| formula | space group | system | functional | remark | result | measured |
|---|---|---|---|---|---|---|
| LaCrIrO6 | P-31c | at 600 K | r²SCAN+U | - | cubic-to-harmonic force ratio in percent at classical thermal displacements 23; Γ_4ph as a percentage of Γ_total for heat-carrying phonons 11; coherence contribution to lattice thermal conductivity in percent 16 | - |
| GaHfSbO6 | P42nm | - | r2SCAN | signs depend on the cell's orientation | piezoelectric charge constant (d15) -2.9 pC/N; piezoelectric charge constant (d31) -0.8 pC/N; piezoelectric charge constant (d33) 0.8 pC/N | - |
| Cu3POSe3 | Cm | - | r²SCAN+SOC | The undoped crystal's own electrons and holes change the coefficient by 10 μV/K or more up to 10¹⁸ per cm³ at 600 K and up to 10¹⁹ at 900 K, and the second set's often at heavier doping and lower temperature too. Those values, of which some even have their sign reversed, hang on the gap, and on giving electrons and holes the same relaxation time. r2SCAN usually makes a gap too narrow. HSE06 gives these bands a gap of 1.28 eV | intrinsic σ/τ along the most conductive axis at 300 K 0.00012 ×10¹⁸ per Ω m s; intrinsic σ/τ along the most conductive axis at 600 K 0.044 ×10¹⁸ per Ω m s; intrinsic σ/τ along the most conductive axis at 900 K 0.45 ×10¹⁸ per Ω m s; second-highest principal conductivity over scattering time at 300 K without doping 6e-05 ×10¹⁸ per Ω m s; second-highest principal conductivity over scattering time at 600 K without doping 0.020 ×10¹⁸ per Ω m s; second-highest principal conductivity over scattering time at 900 K without doping 0.18 ×10¹⁸ per Ω m s | - |
| Cs2VO(P2O7) | Pnma | - | r²SCAN+U | - | mean phonon frequency ⟨ω⟩ for Cs atoms 56 cm⁻¹; mean phonon frequency ⟨ω⟩ for V atoms 361 cm⁻¹; mean phonon frequency ⟨ω⟩ for P atoms 634 cm⁻¹; mean phonon frequency ⟨ω⟩ for O atoms 488 cm⁻¹ | - |
| Ag3In(PO4)2 | C2/m | holes | HSE06+SOC | - | thermopower at 600 K for a doping level of 1e+18 cm⁻³ 767 μV/K; thermopower at 600 K for a doping level of 1e+19 cm⁻³ 569 μV/K; thermopower at 600 K for a doping level of 1e+20 cm⁻³ 371 μV/K; thermopower at 600 K for a doping level of 1e+21 cm⁻³ 173 μV/K | - |
| Ba2BiVO6 | Cmc21 | - | r2SCAN | signs depend on the cell's orientation | EO coefficient r13 2.17 pm/V; EO coefficient r42 1.83 pm/V; EO coefficient r23 1.45 pm/V; EO coefficient r51 1.18 pm/V; EO coefficient r33 0.04 pm/V | - |
| SrCrSi4O10 | P4/ncc | - | r²SCAN+U | - | V/N 13.6 Å^3/atom | volume = 13.50 Å³/atom (diffraction) |
| MgZn3Se4 | I-42m | - | r2SCAN | - | mean force-constant self-term for Mg 103 N/m; mean force-constant self-term for Zn 96 N/m; mean force-constant self-term for Se 132 N/m | - |
| Cu2SiS3 | Imm2 | - | HSE06+SOC | - | undoped Seebeck coefficient at 600 K -344 μV/K; undoped Seebeck coefficient at 900 K -269 μV/K | - |
| AgVOF4 | P21/c | holes | r²SCAN+SOC | The holes are so heavy that they may hop rather than move in bands, which the calculation assumes | thermopower at 600 K for a doping level of 1e+18 cm⁻³ 789 μV/K; thermopower at 600 K for a doping level of 1e+19 cm⁻³ 590 μV/K; thermopower at 600 K for a doping level of 1e+20 cm⁻³ 392 μV/K; thermopower at 600 K for a doping level of 1e+21 cm⁻³ 191 μV/K | - |
| κ-AlF3 | - | - | r2SCAN | - | closest Al–F contact distance 1.78 Å | - |
| Ca2Al(SO4)2ClF2·4H2O | I4/m | - | r2SCAN | - | mean phonon frequency ⟨ω⟩ for Ca atoms 217 cm⁻¹; mean phonon frequency ⟨ω⟩ for Al atoms 435 cm⁻¹; mean phonon frequency ⟨ω⟩ for H atoms 1694 cm⁻¹; mean phonon frequency ⟨ω⟩ for S atoms 682 cm⁻¹; mean phonon frequency ⟨ω⟩ for Cl atoms 140 cm⁻¹; mean phonon frequency ⟨ω⟩ for O atoms 486 cm⁻¹ | - |
| InVF4 | C2/c | - | r²SCAN+U | - | F a-axis RMS displacement at 298 K 0.126 Å; rms displacement of F along the b axis at 298 K 0.126 Å; root-mean-square displacement of fluorine along the c axis at 298 K 0.128 Å | - |
| AlCrW2O8 | P2/c | temp. 600 K | r²SCAN+U | - | lattice contribution to the thermal conductivity parallel to a 5.2 W/(m K); lattice thermal conductivity along the b axis 4.3 W/(m K); lattice thermal conductivity along the c axis 4.7 W/(m K) | - |
| NaNiZr2F11 | C2/m | - | r²SCAN+U | - | closest Zr–F contact distance 1.95 Å; closest Ni–F contact distance 2.00 Å; closest Na–F contact distance 2.19 Å | - |
| Ag2GeSiS4 | Pmn21 | - | r2SCAN | signs depend on the cell's orientation | ionic Pockels coefficient r51 8.83 pm/V; ionic Pockels coefficient r13 0.64 pm/V; ionic Pockels coefficient r42 0.76 pm/V; ionic Pockels coefficient r33 0.35 pm/V; ionic Pockels coefficient r23 0.32 pm/V | - |